Computed values

trigonal BrC2Y3 (P-3m1, #164), biaxially strained by +0.75% in the (0001) plane by DFT-LDA -> a-axis lattice constant 3.644 angstrom, length of lattice vector c 9.744 angstrom, ρ 5.493 g/cc, nearest-neighbor distance averaged over all atoms 2.528 angstrom, shortest bond length from Br to its first coordination sphere 3.055 angstrom, longest Br–neighbour distance in the first coordination sphere 3.055 angstrom
HfZrSi2O8 (I-4m2), at 6 GPa by GGA-PBEsol -> a-axis lattice constant 6.535 angstrom, length of lattice vector c 5.936 angstrom, ρ 5.946 g/cc, nearest-neighbor distance averaged over all atoms 1.700 angstrom, shortest bond length from O to its first coordination sphere 1.620 angstrom, longest O–neighbour distance in the first coordination sphere 1.621 angstrom
V3RuPd2As3 (Cm) by GGA-PBE -> a-axis lattice constant 12.96 angstrom, cell length b 7.607 angstrom, length of lattice vector c 6.381 angstrom, conventional-cell β 119.4 deg
monoclinic Co2Ni (Cm, #8), uniaxially strained by +1% along [001] by r²SCAN -> a-axis lattice constant 9.084 angstrom, cell length b 2.451 angstrom, length of lattice vector c 5.945 angstrom, ρ 9.176 g/cc, nearest-neighbor distance averaged over all atoms 2.445 angstrom, shortest bond length from Co to its first coordination sphere 2.439 angstrom
GeSiO4 (Imm2) by r²SCAN -> a-axis lattice constant 5.414 angstrom, cell length b 8.878 angstrom, length of lattice vector c 9.363 angstrom, ρ 2.431 g/cc, nearest-neighbor distance averaged over all atoms 1.634 angstrom
orthorhombic As2GaIn2P (Immm, #71), under an applied pressure of 2 GPa by GGA-PBEsol -> a-axis lattice constant 3.825 angstrom, cell length b 5.476 angstrom, length of lattice vector c 11.53 angstrom, ρ 6.600 g/cc, nearest-neighbor distance averaged over all atoms 2.650 angstrom, shortest bond length from In to its first coordination sphere 2.672 angstrom
orthorhombic CoSiV (Pnma, #62), biaxially strained by -1% in the (001) plane by GGA-PBE -> a-axis lattice constant 5.897 angstrom, cell length b 3.516 angstrom, length of lattice vector c 6.878 angstrom, ρ 6.424 g/cc, nearest-neighbor distance averaged over all atoms 2.324 angstrom, shortest bond length from Co to its first coordination sphere 2.238 angstrom [experimental value: CoSiV (Pnma): a = 5.941 Å (powder, Guinier X-ray diffraction, on the paper's own axes)]
monoclinic BiGe2Sb3Te8 (Cm, #8), uniaxially strained by -0.8% along [100] by GGA-PBEsol -> a-axis lattice constant 13.28 angstrom, cell length b 6.021 angstrom, length of lattice vector c 12.22 angstrom, ρ 6.497 g/cc, nearest-neighbor distance averaged over all atoms 2.825 angstrom, shortest bond length from Ge to its first coordination sphere 2.723 angstrom
monoclinic AlZn (Cm, #8) by GGA-PBE -> a-axis lattice constant 9.375 angstrom, cell length b 2.833 angstrom, length of lattice vector c 7.941 angstrom, ρ 4.816 g/cc, nearest-neighbor distance averaged over all atoms 2.805 angstrom, conventional-cell β 115.0 deg
orthorhombic InN5Sc4 (Immm, #71), biaxially strained by -1.6% in the (010) plane by GGA-PBE -> a-axis lattice constant 3.171 angstrom, cell length b 4.597 angstrom, length of lattice vector c 15.79 angstrom, ρ 5.264 g/cc, nearest-neighbor distance averaged over all atoms 2.215 angstrom, shortest bond length from Sc to its first coordination sphere 2.183 angstrom
C54-Si2Ti, under an applied pressure of 7.5 GPa by r²SCAN -> a-axis lattice constant 4.708 angstrom, cell length b 8.085 angstrom, length of lattice vector c 8.418 angstrom, ρ 4.313 g/cc, nearest-neighbor distance averaged over all atoms 2.496 angstrom, shortest bond length from Ti to its first coordination sphere 2.512 angstrom [experimental value: Si2Ti (Fddd): a = 4.8, b = 8.27, c = 8.55 Å (quoted from Rosenkranz and Frommeyer, on the paper's own axes); Si2Ti (Fddd) at ambient pressure: density 4 g/cm³ (300 K)]
trigonal AlCo2Pb2 (P-3m1, #164), biaxially strained by +2% in the (0001) plane by DFT-LDA -> a-axis lattice constant 4.072 angstrom, ρ 10.18 g/cc, nearest-neighbor distance averaged over all atoms 2.519 angstrom, shortest bond length from Al to its first coordination sphere 2.435 angstrom, longest Al–neighbour distance in the first coordination sphere 2.435 angstrom, relative change in the (0001) interplanar spacing -3.168 %
TiSiO4 (P2/c), at 4 GPa by GGA-PBEsol -> a-axis lattice constant 5.137 angstrom, cell length b 5.154 angstrom, length of lattice vector c 5.078 angstrom, ρ 3.982 g/cc, nearest-neighbor distance averaged over all atoms 1.801 angstrom, shortest bond length from O to its first coordination sphere 1.773 angstrom
tetragonal HgMgSeTe (P4/mmm, #123) by GGA-PBEsol -> a-axis lattice constant 4.069 angstrom, length of lattice vector c 5.900 angstrom, ρ 7.335 g/cc, nearest-neighbor distance averaged over all atoms 2.877 angstrom
Al3AsSb2 (P3m1) by GGA-PBE -> a-axis lattice constant 4.294 angstrom, length of lattice vector c 10.51 angstrom, ρ 3.953 g/cc, nearest-neighbor distance averaged over all atoms 2.589 angstrom, shortest bond length from Sb to its first coordination sphere 2.656 angstrom, longest Sb–neighbour distance in the first coordination sphere 2.692 angstrom
tetragonal HfO4Zr (P-4m2, #115) by DFT-LDA -> a-axis lattice constant 3.545 angstrom, length of lattice vector c 5.095 angstrom, ρ 8.655 g/cc, nearest-neighbor distance averaged over all atoms 2.063 angstrom, shortest bond length from Hf to its first coordination sphere 2.057 angstrom, longest Hf–neighbour distance in the first coordination sphere 2.309 angstrom